Calculated properties

Compound; Symmetry; Case; Method; Computed band gap [eV]; measured
ScVSb; -; (001)-oriented slab, ≈13-Å-thick layer with the outermost Sc substituted by Y, indices in the ordered crystal's lattice basis; PBEsol; 0.00; -
cubic TaMn (110); Pm3̄m; 6.4 Å thick; r2SCAN; 0.00; -
monoclinic AgSeO₃; P2₁/m; -; HSE06+D3(BJ); 0.00; -
tetragonal Co₄PdAl₅ (110); P4/mmm; 4.0 Å thick; r2SCAN; 0.00; -
Sb2SSe2; R3m; sheet, 2 layers; rVV10; 0.25; Sb2SSe2 (alloy, Pnma): band gap 1.25 eV (nanostructure, optical absorption)
monoclinic PbGeSe₃; P2/m; -; r²SCAN+rVV10; 0.00; -
Mg4Pt2Ga3; C2/m; -; r²SCAN+D3(BJ)-ATM; 0.00; -
rhombohedral SrBi₂O₄; R3̄m; isolated sheet, 1 monolayer; r²SCAN+D3(BJ); 3.32; -
orthorhombic MgTe (magnesium telluride); Pmmn; (010)-oriented surface, 21.0 Å thick; HISS+SOC; 3.37; bulk MgTe (phase not stated): band gap 3.49 eV
hexagonal IrNi₅; P6̄2m; -; r2SCAN; 0.00; -
orthorhombic HfZrSn (100); Pnma; 11.7 Å thick; HISS+SOC; 0.00; -
Heusler TiPd₂Al (110); Fm3̄m; 15.3 Å thick; r2SCAN; 0.00; -